First-principles data

HSE06 run on 1T-SnSe2 in P-3m1 (remark: doubtful: the step to a band edge, which was taken from another method's bands, may not hold here) finished: calculated direct band gap = 1.131 eV [experimental value: smallest direct gap 1.97 eV (CdI2 type, single crystal, 77 K, allowed direct transitions, optical absorption edge)]
HSE06@PBE run on Zn₃MgS₄ in #156, -2.4% uniaxial strain along [0001] finished: calculated bandgap = 3.60 eV [experimental value: Zn0.75Mg0.25S (alloy, P63mc): band gap 3.95 eV (film, 300 K, optical transmission)]
HSE06@PBE run on rock-salt AgCl in Fm-3m finished: calculated bandgap = 2.35 eV [experimental value: band gap 3.2 eV (indirect)]
optB88-vdW run on Sn2NF in Pmn21 (remark: doubtful; without LO-TO splitting) finished: highest phonon wavenumber at q = 0 (without LO–TO splitting) = 498 cm-1
r2SCAN run on OsNa₂Cl₃Br₃ in #42 finished: average DOS within approximately ±0.2 eV of the Fermi level = 0.375 states/eV per atom, spin polarisation in the vicinity of the Fermi level = -99.99 %, largest single-site spin moment (m_max) = 1.517 μ_B
LDA run on Al₂Co₄NbTi in #25 (remark: doubtful: it includes the strain energy of another functional's geometry) finished: heat of formation = -0.29 eV per atom
PET-OMat-S+D3(BJ) (machine-learned potential) run on β-Y2Si2O7 in C2/m finished: lowest optical phonon frequency at Γ (imaginary shown as negative) = 110.0 cm-1
LDA+U run on VTiO₄ in #113 finished: magnetization M = 0.17 μB/atom
PBE run on Pb₂SSe in #227 (remark: doubtful: it includes the strain energy of another functional's geometry) finished: heat of formation = -0.54 eV per atom
r2SCAN run on InAgI₂ in #140, +1% biaxial strain in the (110) plane finished: elastic strain energy = 0.734 meV per atom, average in-plane stress (tensile positive) = 0.358 GPa
PBE+D4 run on BiAgOTe in #129 finished: cell volume per atom = 21.1 Å³ per atom
PBEsol run on Sc₅GaN₆ in #38, -1% biaxial strain in the (001) plane finished: average electron effective mass = 0.46 m_e
PBE run on AuPd₆Fe in #123, +1% biaxial strain in the (110) plane finished: magnetization M = 0.61 μB/atom
vdW-DF-C09 run on Sn₂Au₂CuMn₃ in #38, +2% uniaxial strain along [100], other dimensions held finished: average DOS within approximately ±0.2 eV of the Fermi level = 0.744 states/eV per atom, spin polarisation in the vicinity of the Fermi level = -33.23 %, largest single-site spin moment (m_max) = 3.263 μ_B, elastic strain energy = 3.795 meV per atom, stress along the uniaxial loading direction (positive for tension) = 3.102 GPa
PBEsol run on Ti₂SrPbO₆ in #38 (remark: doubtful) finished: directionally averaged hole effective mass (harmonic mean) = 1.391 m_e
PBEsol run on In2GaAlO6 in R3, +3% biaxial strain in the (0001) plane finished: directionally averaged hole effective mass (harmonic mean) = 1.745 m_e, elastic strain energy = 22.13 meV per atom, average in-plane stress (tensile positive) = 11.01 GPa